{"formula": "strontium cadmium germanide SrCd₂Ge₂", "sg": "I4/mmm", "experiment": "density 6.28 g/cm³ (ThCr2Si2 type, X-ray density, X-ray diffraction), a = 4.56, c = 11.63 Å (diffraction)", "xc": "r2SCAN meta-GGA", "density [g/cm³]": 6.342, "mean distance to the nearest neighbour [Å]": 2.822, "lattice constant a [Å]": 4.545, "lattice constant c [Å]": 11.60, "mean distance from the Cd site to its 4 nearest neighbours [Å]": 2.800}
{"formula": "ordered In₀.₄Ga₀.₂Al₀.₄P", "sg": "Cm", "xc": "DFT (PBEsol)", "density [g/cm³]": 3.799, "mean distance to the nearest neighbour [Å]": 2.397, "lattice constant a [Å]": 13.18, "lattice constant b [Å]": 3.973, "lattice constant c [Å]": 9.747, "β of the conventional cell [°]": 119.5}
{"formula": "indium copper oxide InCu₃O₂", "sg": "Pmma", "case": "pressure: 16 GPa", "xc": "r2SCAN meta-GGA", "density [g/cm³]": 7.803, "mean distance to the nearest neighbour [Å]": 1.929, "shortest distance from In to its first shell of neighbours [Å]": 2.243, "longest distance from In to its first shell of neighbours [Å]": 2.243, "change in volume [%]": -22.79}
{"formula": "ZnTi₂P₂Cl₂", "sg": "Cm", "xc": "DFT (PBEsol)", "density [g/cm³]": 3.667, "mean distance to the nearest neighbour [Å]": 2.390, "lattice constant a [Å]": 13.60, "lattice constant b [Å]": 3.378, "lattice constant c [Å]": 5.862, "β of the conventional cell [°]": 98.62}